First-principles data

We ran hybrid DFT (HSE06) on AlFeOsTi (space group F-43m, cubic) (biaxially strained by +2.4% in the (001) plane) and found that its net magnetization is 0.73 μB per atom.
When B20 CoGe (space group P213) (-3.6% biaxial strain in the (001) plane) is calculated with DFT (PBEsol), the atomic volume is 11.6 Å^3/atom.
We ran DFT (PBEsol) on ordered MgMnS1.5Se0.5 (space group Cm, monoclinic) (+3% axial strain in the [001] direction) and found that its hole eff. mass (directional harmonic avg.) is 1.216 m_e, its maximum local spin moment is 4.095 μB, its ΔE vs. the undeformed cell is 3.477 meV atom⁻¹ and its applied uniaxial stress (σ > 0 for tension) is 1.753 GPa.
We ran HSE06+D3 on HI3 (space group P21/m, monoclinic) (P = 6 GPa) and found that its atomic volume is 27.2 Å^3/atom.
When B3N6NaPb2Sr2 (space group Fmmm, orthorhombic) is calculated with revTPSS (remark: doubtful), the hole eff. mass (directional harmonic avg.) is 0.537 m_e.
We ran DFT (PBEsol) on cerium disilicide (CeSi2) (space group I41/amd, tetragonal) (remark: without LO-TO splitting) and found that its highest phonon wavenumber at q = 0 (without LO–TO splitting) is 435 cm^-1.
We ran PBE0 on selenious anhydride (SeO2) (space group Pmc21, orthorhombic) and found that its theoretical energy gap is 5.91 eV.
When BrCs2F3Pd (space group Amm2, orthorhombic) is calculated with DFT (r2SCAN) (remark: doubtful), the hole eff. mass (directional harmonic avg.) is 3.751 m_e.
We ran DFT (PBEsol) on double perovskite Ba2MoO6Zn (remark: doubtful) and found that its isotropic shear modulus μ (Hill approximation) is 63.24 GPa, its Hill Young's modulus E_H is 165.2 GPa, its elastic constant C11 is 198.8 GPa, its elastic constant C12 is 113.6 GPa, its Poisson's ratio ν_H in the Hill approximation is 0.306 and its isotropic aggregate V_P is 5.796 km s⁻¹.
When K2TlAs (space group Amm2) is calculated with SevenNet-0 (machine-learned potential) (remark: without LO-TO splitting), the highest phonon wavenumber at q = 0 (without LO–TO splitting) is 129 cm^-1.
We ran r²SCAN+rVV10 on VRh3 (space group Pm-3m) and found that its atomic volume is 13.4 Å^3/atom. As measured, VRh3 (Pm-3m) has a volume of 13.66 Å³/atom (diffraction).
We ran rVV10 on carbon diselenide (CSe2) (space group Pa-3, cubic) (P = 4 GPa) and found that its enthalpy relative to the P42/mnm phase is -14.18 meV atom⁻¹.
We ran DFT (PBEsol) on FePt3Ni8 (space group P2/m) (-3% biaxial strain in the (100) plane) and found that its electronic DOS in a window of about ±0.4 eV centered on the Fermi energy is 1.323 states/eV per atom, its spin polarization near the Fermi level is -41.62 %, its maximum local spin moment is 2.842 μB and its average in-plane normal stress (+ tensile, − compressive) is -11.86 GPa.
When ordered CuSbSe0.75S0.25Te (space group Pm, monoclinic) is calculated with r²SCANh, the theoretical min. direct gap is 1.007 eV.
When Co2CuHf4 (space group R-3m, rhombohedral) is calculated with DFT (r2SCAN), the formation energy per atom is -0.12 eV per atom.
We ran hybrid DFT (HSE06) on ordered Cs0.2Na0.8Cl (space group Immm, orthorhombic) and found that its theoretical energy gap is 5.86 eV.